* cubic Ca$_2$Ge: HSE06 theoretical VBM–CBM gap 1.04 eV
* HfSiO4 (P2), -2.25% uniaxial strain along [010]: PBEsol theoretical VBM–CBM gap 4.64 eV; vs measured: unstrained HfSiO4 (amorphous): band gap 6.0 eV
* GaN$_5$Sr$_6$ (P6$_3$/mcm, No. 193): HSE06 theoretical VBM–CBM gap 1.19 eV
* monoclinic Li$_2$O$_3$Zr, biaxial ε$_∥$ = -3%, (001) plane: HSE06@PBE theoretical VBM–CBM gap 5.79 eV; vs measured: unstrained Li2O3Zr (C2/c): smallest direct gap 5.5 eV (powder, UV-vis diffuse reflectance)
* α-CW, biaxial ε$_∥$ = +1%, (0001) plane: r2SCAN theoretical VBM–CBM gap 0.00 eV; vs measured: unstrained CW (P-6m2): band gap 0 eV (a metal, no gap)
* 4H-SZn: GW (G0W0@PBE) theoretical VBM–CBM gap 3.12 eV; vs measured: band gap 3.85 eV (4H)
* Au$_4$Li (R$\bar{3}$m, No. 166), biaxial ε$_∥$ = -0.5%, (0001) plane: r2SCAN theoretical VBM–CBM gap 0.00 eV
* S$_4$Se$_3$Zn$_7$ (R3m, No. 160), biaxial ε$_∥$ = +2.4%, (0001) plane: optB88-vdW theoretical VBM–CBM gap 1.23 eV
* ScF3 (Pm-3m): GW (G0W0@PBE) theoretical VBM–CBM gap 10.76 eV
* ordered Sn$_{0.25}$Si$_{0.25}$Ge$_{0.5}$ (P3m1, No. 156), ε_[11$\bar{2}$0] = +3%, uniaxial: PBE theoretical VBM–CBM gap 0.00 eV
* ordered Ge$_{0.25}$Si$_{0.75}$O$_2$ (C2/m, No. 12): HSE03 theoretical VBM–CBM gap 5.29 eV
* HfTa2C3 (Immm), -0.5% biaxial strain in the (001) plane: PW91 theoretical VBM–CBM gap 0.00 eV
* MgCdSSe (P3m1), +2.4% biaxial strain in the (10-10) plane, other dimensions held: PBEsol+D3(BJ) theoretical VBM–CBM gap 1.06 eV
* CdH$_2$InN (P$\bar{6}$m2, No. 187): TPSS theoretical VBM–CBM gap 0.00 eV
* CoFe (Cmm2, No. 35), biaxial ε$_∥$ = +1.5%, (010) plane: WC theoretical VBM–CBM gap 0.00 eV; vs measured: unstrained CoFe (phase not stated): band gap 0 eV (metallic, no gap)
* CdI2-type I$_2$Mg (P$\bar{3}$m1, No. 164), +2.4% (0001) biaxial strain, out-of-plane dimension fixed: HSE06@PBE theoretical VBM–CBM gap 4.32 eV
* Sn3Si7 (R3m), +1.5% biaxial strain in the (0001) plane, other dimensions held: LDA theoretical VBM–CBM gap 0.00 eV
* HfN$_3$NbTi (Imm2, No. 44): r2SCAN theoretical VBM–CBM gap 0.00 eV
* Al$_2$CuLi (P$\bar{3}$m1, No. 164): PBEsol theoretical VBM–CBM gap 0.00 eV
* ordered GaP$_{0.6}$As$_{0.4}$ (R3m, No. 160): GW (G0W0@PBE) theoretical VBM–CBM gap 1.68 eV; vs measured: GaP0.6As0.4 (alloy, F-43m): band gap 2.1 eV (300 K)
* Ba$_2$O$_6$TiZr (P4/mmm, No. 123): HSE06 theoretical VBM–CBM gap 3.18 eV; vs measured: Ba2O6TiZr (alloy, Pm-3m): band gap 3.3 eV (diffuse reflectance)
* PtSeTeZn (P4/mmm, No. 123), ε_[110] = -2.4%, uniaxial: r2SCAN theoretical VBM–CBM gap 0.00 eV
* N$_2$NbZr (P3m1, No. 156), +6.75% shear, axes [11$\bar{2}$0] and [1$\bar{1}$00]: LDA theoretical VBM–CBM gap 0.00 eV
* Ge$_2$NbO$_6$Sc (Amm2, No. 38): PBE theoretical VBM–CBM gap 2.95 eV
* BInN$_2$ (P$\bar{6}$m2, No. 187): r2SCAN+rVV10 theoretical VBM–CBM gap 0.00 eV
* ordered As$_2$S$_{1.5}$Te$_{1.5}$ (C2/m, No. 12): rVV10 theoretical VBM–CBM gap 0.00 eV
* HfMoN$_2$ (P$\bar{3}$m1, No. 164), biaxial ε$_∥$ = +1.6%, (11$\bar{2}$0) plane: r2SCAN theoretical VBM–CBM gap 0.00 eV
* 4H-CSi, 8 GPa: PBE0@PBE theoretical VBM–CBM gap 3.82 eV; vs measured: CSi (4H, P63mc) at ambient pressure: band gap 3.3 eV (approximate)
* orthorhombic Mo3ReSe8 (Pmm2, #25), on the lattice of Mo3ReS8: TPSS theoretical VBM–CBM gap 0.00 eV
* TaNb3P4 (P1), P1 order with 50% unlike pairs: PBE theoretical VBM–CBM gap 0.00 eV
* rhombohedral AlLaO$_3$ (R$\bar{3}$c, No. 167): LDA theoretical VBM–CBM gap 3.97 eV; vs measured: band gap 5.6 eV (single crystal, optical measurement)
* D022 Al$_3$Nb: rSCAN theoretical VBM–CBM gap 0.00 eV; vs measured: Al3Nb (phase not stated): band gap 0 eV (metallic, no gap)